{"compound": "YMnAu4", "space_group": "P4/mmm", "system": "(110) surface, 5.0 Å film", "method": "r2SCAN", "magnetic moment [μB/atom]": 0.8}
{"compound": "CuPtSb", "space_group": "Cmce", "method": "PBEsol", "density of states within about 0.4 eV of the Fermi level [states/eV per atom]": 0.376}
{"compound": "Ba2LuScAu2Te6", "space_group": "C2/m", "method": "PBEsol", "volume [Å³/atom]": 30}
{"compound": "MoPt2Cu", "space_group": "P4/mmm", "system": "Nb-for-Mo substitution (Nb_Mo), on 1 of 8 sublattice sites", "method": "rVV10", "remark": "doubtful: it includes the strain energy of another functional's geometry", "substitution energy [eV]": -0.9}
{"compound": "GeSi4O10", "space_group": "F222", "system": "neutral O monovacancy (V_O) (site 2 of 3), periodic cell with 30 atoms", "method": "HSE06", "mean outward shift of the defect site's first shell of neighbours [Å]": -0.193, "largest shift of a host atom [Å]": 0.211}
{"compound": "ullmannite-type IrSbSe", "space_group": "P2_13", "system": "Fe-for-Ir substitution (Fe_Ir), on 1 of 8 sublattice sites", "method": "r2SCAN+rVV10", "remark": "doubtful: it includes the strain energy of another functional's geometry", "substitution energy [eV]": 1.5}
{"compound": "KTlS", "space_group": "P2_1/m", "system": "(100) facet, 16.7 Å thick film", "method": "PBEsol", "ionization potential [eV]": 3.4}
{"compound": "BaCaZn", "space_group": "P4/nmm", "system": "(110) facet, 10.9 Å thick film", "method": "BEEF-vdW", "density of states within about 0.2 eV of the Fermi level [states/eV per atom]": 1.101}
{"compound": "Ni2B", "space_group": "Pnma", "system": "(010) facet, 9.6 Å thick film", "method": "PBEsol", "surface energy [J/m2]": 2.7}
{"compound": "AmP", "space_group": "Fm-3m", "system": "(001) facet, 11.2 Å thick film", "method": "MS-B86bl", "work function [eV]": 3.4}
{"compound": "Hf2TiNi", "space_group": "P4/mmm", "system": "(110) surface, 4.4 Å film", "method": "HSE06", "remark": "doubtful: it includes the strain energy of another functional's geometry", "surface energy [J/m2]": 1.6}
{"compound": "CuAu-ordered CuInS2", "system": "Fe-for-Cu substitution (Fe_Cu), on 1 of 8 sublattice sites", "method": "B1WC", "remark": "doubtful: the moment doesn't fit the electron count, so bands are partly filled on this k-mesh", "computed widest gap near the Fermi level [eV]": 0.322, "computed gap between filled and empty levels [eV]": 0.000, "net spin moment of the cell [μB]": 3.25, "largest spin moment on one atom [μB]": 2.923, "experiment": "undoped CuInS2 (I-42d): band gap = 1.5 eV (optical absorption and thermoreflectance)"}
{"compound": "DyAgPb", "space_group": "P6_3mc", "method": "CHGNet 0.3.0 (machine-learned potential)", "volume [Å³/atom]": 25}
{"compound": "orpiment (As2S3)", "space_group": "P21/c", "system": "Cd substituting for As (site 2 of 2), 1 in 16", "method": "MACE-MPA-0+D3(BJ) (machine-learned potential)", "substitution energy [eV]": 0.0}
{"compound": "Ca3Mg2Ag", "space_group": "C2/m", "method": "HSE06", "density of states within about 0.4 eV of the Fermi level [states/eV per atom]": 0.649}
{"compound": "La2AuGe", "space_group": "Fm-3m", "system": "(110) surface, 5.3 Å film", "method": "optPBE-vdW", "remark": "doubtful: it includes the strain energy of another functional's geometry", "surface energy [J/m2]": 0.8}
{"compound": "SrCaMg5Ag", "space_group": "Pm", "method": "r2SCAN", "mean distance from Ag to its 6 nearest neighbours [Å]": 2.973, "mean distance from Mg to its 6 nearest neighbours [Å]": 3.139}
{"compound": "Pt3S2Se2Te2", "space_group": "P3m1", "system": "neutral Te-on-Pt antisite (next to 3 S and 3 Se), 36-atom cell", "method": "r2SCAN+D3(BJ)", "density of states within about 0.4 eV of the Fermi level [states/eV per atom]": 0.281}
{"compound": "Lu2Ge2O7", "space_group": "C2/m", "method": "MACE-MPA-0+D3(BJ) (machine-learned potential)", "bulk modulus [GPa]": 146}
{"compound": "TaW2S3Se3", "space_group": "Cm", "system": "two-dimensional structure, 1L", "method": "r2SCAN+D3(BJ)", "density of states within about 0.2 eV of the Fermi level [states/eV per atom]": 0.319}
{"compound": "YAgS2", "space_group": "P2/m", "method": "HSE06", "volume [Å³/atom]": 24}
{"compound": "Sr3Cr2O8", "space_group": "C2", "system": "(100) facet, 4.3 Å thick film", "method": "PBEsol", "electron affinity [eV]": 2.6}
{"compound": "Zn2TiO4", "space_group": "P4_322", "system": "Se-for-O substitution (Se_O) (next to 1 Ti and 3 Zn), on 1 of 16 sublattice sites", "method": "DD-PBE0", "computed widest gap near the Fermi level [eV]": 3.284, "computed gap between filled and empty levels [eV]": 3.284, "experiment": "undoped Zn2TiO4 (cubic inverse spinel, Fd-3m): optical gap = 3.56 eV (direct Tauc plot, phase assigned within multiphase powder, diffuse reflectance Tauc plot)"}
{"compound": "La6Ag5Al", "space_group": "Cmmm", "system": "(100) facet, 7.9 Å thick film", "method": "BLYP", "work function [eV]": 2.1}
{"compound": "In2Ga3Al3N8", "space_group": "Cm", "system": "neutral N vacancy (site 1 of 8), 32-atom cell, from the pure elements", "method": "r2SCAN", "formation energy [eV]": 4.2}
{"compound": "Ta3B2", "space_group": "P4/mbm", "system": "O-for-B substitution (O_B), on 1 of 12 sublattice sites", "method": "r2SCAN", "density of states within about 0.4 eV of the Fermi level [states/eV per atom]": 0.292}
{"compound": "PdF3", "space_group": "P321", "method": "r2SCAN-L", "remark": "doubtful: it includes the strain energy of another functional's geometry", "formation energy [eV/atom]": -1.3, "experiment": "Pd2F6 (R-3): formation enthalpy = -967.4 kJ/mol (298.15 K, fluorine bomb calorimetry)"}
{"compound": "Sc3Ru2Ir", "space_group": "P4/mmm", "system": "(110) facet, 4.5 Å thick film", "method": "PET-OMAD-S (machine-learned potential)", "surface energy [J/m2]": 2.0}
{"compound": "Al4As3Sb", "space_group": "Cm", "method": "PBEsol", "bulk modulus [GPa]": 66}
{"compound": "Mg3Bi2", "system": "film, in (0001) orientation,, ~14 Å thick, outermost Bi replaced by Sb", "method": "HSE12s", "electron affinity [eV]": 5.0}
{"compound": "La2Ni4P3", "space_group": "I-4m2", "system": "neutral La self-interstitial (La_i), periodic cell with 36 atoms", "method": "AM05", "density of states within about 0.4 eV of the Fermi level [states/eV per atom]": 0.406}
{"compound": "BaZn2Si2", "space_group": "I4/mmm", "system": "(100) surface, 8.9 Å film", "method": "r2SCAN", "mean distance to the nearest neighbour [Å]": 2.646, "distance between the film's outermost nuclei [Å]": 6.953, "shortest distance between two atoms [Å]": 2.440}